Simulation summary

According to DFT-r2SCAN, WTi2VO8 in Cmm2 has an E_form of -2.89 eV per atom.
At the DFT-PBE level, ordered Sc₀.₅In₀.₅N in R3̄m, No. 166 (remark: without LO-TO splitting) shows a highest optical phonon frequency at Γ of 563 cm^-1.
At the DFT-r2SCAN level, a two-dimensional crystal of indium selenide (InSe) (+1.6% uniaxial strain in its plane, at right angles to a shortest lattice vector) shows an electron affinity χ of 4.54 eV.
According to DFT-PBEsol, monoclinic ZrO₂ (+1.6% biaxial strain in the (010) plane) has a volume per atom of 11.8 Å3/atom. In the lab, unstrained ZrO2 (P21/c) shows a volume of 11.88 Å³/atom (diffraction).
According to DFT-PBEsol, lithium niobium bismuth oxide (Li₂NbBiO₆) in R3̄, No. 148 (+1.5% uniaxial strain along [0001]) has a unit-cell parameter a of 5.186 Å, a lattice parameter c of 14.53 Å, a ρ of 6.062 g/cm3, an average nearest-neighbor distance of 1.976 Å, a shortest bond length from Li to its first coordination sphere of 1.959 Å and a first-shell Li bond distance (max.) of 1.959 Å.
According to DFT-PBE, β-CoAl (-1% uniaxial strain along [111]) has an electronic density of states near the Fermi level (within about 0.2 eV) of 0.441 states/eV per atom, an average electron speed at the Fermi level of 3.099 10⁵ m/s, a strain energy Es of 1.301 meV atom⁻¹ and a uniaxial stress (tension positive) of -3.538 GPa.
According to DFT-PBEsol, MgPbGe₂N₄ in Cm, No. 8 has a calculated minimum direct band gap of 1.350 eV.
According to DFT-r2SCAN, intermetallic MoAg in Cmmm, No. 65 (+2% biaxial strain in the (100) plane) has a volume per atom of 16.3 Å3/atom.
According to DFT (LDA), Pt2Mo-type VNi₂ (-1.5% biaxial strain in the (100) plane) has an average electron speed at the Fermi level of 3.316 10⁵ m/s, a strain energy Es of 7.162 meV atom⁻¹ and an average in-plane stress (σxx + σyy)/2 (tensile > 0) of -6.814 GPa.
According to LAK, niobium manganese silicide (NbMnSi) in P6̄2m, No. 189 has an electronic density of states near the Fermi level (within about 0.2 eV) of 0.651 states/eV per atom, a spin polarisation near the Fermi level of -3.42 % and a max. atomic spin moment ms of 3.157 Bohr magnetons.
According to DFT-PBEsol, BC8 Ge has a volume per atom of 20.9 Å3/atom. When Ge (Fd-3m) is measured, the volume is 22.64 Å³/atom (298 K, diffraction).
According to DFT-r2SCAN, hcp Hf in P6₃/mmc, No. 194 (-1.5% biaxial strain in the (10-10) plane) has a calculated band gap Eg of 0.00 eV. In experiments on unstrained Hf (P63/mmc), the band gap is 0 eV (a metal, no gap).
According to DFT-PBE, VN in P63mc (at 9 GPa) (remark: doubtful: it includes the strain energy of another functional's geometry) has an enthalpy relative to the rock-salt phase of 265.7 meV atom⁻¹.
According to DFT-PBE, tetragonal PbTiO₃ (+0.8% uniaxial strain along [001]) has a volume per atom of 14.1 Å3/atom. In experiments on unstrained PbTiO3 (P4mm), the volume is 12.66 Å³/atom (90 K, diffraction).
At the DFT-PBEsol level, rock-salt PbSe (+1% biaxial strain in the (111) plane) shows a unit-cell parameter a of 6.122 Å, a ρ of 8.288 g/cm3, an average nearest-neighbor distance of 3.061 Å, a shortest bond length from Se to its first coordination sphere of 3.061 Å, a first-shell Se bond distance (max.) of 3.061 Å and a lattice strain perpendicular to the (111) planes of -1.092 %. In experiments on unstrained PbSe (Fm-3m), the density is 8.15 g/cm³ (300 K). In experiments on unstrained PbSe (NaCl type, Fm-3m), a = 6.117 Å (300 K).
At the PBE+D3(BJ) level, AuGaSSe in R3m (on the lattice of AuSbSSe) shows an avg. NN distance at the Ga site (7 neighbors) of 2.664 Å.
According to DFT-PBEsol, nickel tungsten oxide (NiWO₄) in P2/c, No. 13 (spins alternating (001) planes) has a ρ of 8.151 g/cm3 and an average nearest-neighbor distance of 1.885 Å.
According to DFT-PBE, Zn₄SSeTe₂ in Cm, No. 8 has a calculated minimum direct band gap of 0.343 eV.
According to DFT-PBE, B1 LiH (+2% uniaxial strain along [111], other dimensions held) has a strain energy Es of 0.851 meV atom⁻¹ and a uniaxial stress (tension positive) of 1.995 GPa.
According to PBE0, indium scandium aluminum nitride (In₂ScAlN₄) in Cm, No. 8 has a calculated minimum direct band gap of 2.839 eV.
At the DFT-PBE level, PbFe2ZrO6 in R3 (+1% uniaxial strain along [0001]) shows an average Poisson strain of -0.199 %.
At the PET-OMat-S (machine-learned potential) level, hafnium zirconium titanium silicide (HfZr₂TiSi₄) in Pmm2, No. 25 shows a wavenumber of the lowest-lying optical phonon at the Brillouin zone centre (negative if imaginary) of -80.65 cm^-1.
According to DFT-PBEsol, vacancy-ordered double perovskite Cs₂TeCl₆ (-2% biaxial strain in the (001) plane) has a hole effective mass (harmonic mean over directions) of 1.785 m_0, a strain energy Es of 1.617 meV atom⁻¹ and an average in-plane stress (σxx + σyy)/2 (tensile > 0) of -0.436 GPa.
According to DFT-PBEsol, lead zirconium oxide (PbZrO₃) in P4mm, No. 99 (-1% biaxial strain in the (001) plane) has a wavenumber of the lowest-lying optical phonon at the Brillouin zone centre (negative if imaginary) of -46.14 cm^-1.